Calculated properties

Q: What does r2SCAN give for SrPbGeO4 [P212121]?
A: The computed band gap is 4.0 eV.

Q: What does r²SCAN+rVV10 give for In₃PSe₂S [Cm, #8]?
A: The computed band gap is 0.0 eV.

Task: estimate the HSE06 result for InAlSb₂ [I4̄2d, #122].
Answer: computed band gap 1.2 eV

Task: estimate the r2SCAN result for Ta2MoRe [Fm-3m].
Answer: computed band gap 0.0 eV

In the lab, SnSe (Pnma) shows a band gap of 0.8 eV (orthorhombic layered (GeS type), single crystal, 300 K, optical reflectance).
Q: What does HSE06+D3 give for SnSe [Pnma, #62]?
A: The computed band gap is 0.8 eV.

Task: estimate the r2SCAN result for La₁₇Sn₆VO₃₆ [P1, #1].
Answer: computed band gap 1.4 eV

Q: What does HSE06 give for Sc₇NbMo₁₂O₄₈ [P1, #1]?
A: The computed band gap is 0.6 eV.

Task: estimate the HSE06 result for In2TeSe2 [R-3m].
Answer: computed band gap 0.0 eV

Task: estimate the r²SCAN+rVV10 result for K₂Sc₃Te₆ [C2/m, #12].
Answer: computed band gap 0.0 eV

Task: estimate the r2SCAN result for zinc-blende MgS.
Answer: computed band gap 4.1 eV

Task: estimate the HSE06 result for MgBeSn₂As₄ [I4̄, #82].
Answer: computed band gap 1.2 eV

Task: estimate the r²SCANh result for Si₂Te [Cmcm, #63].
Answer: computed band gap 0.2 eV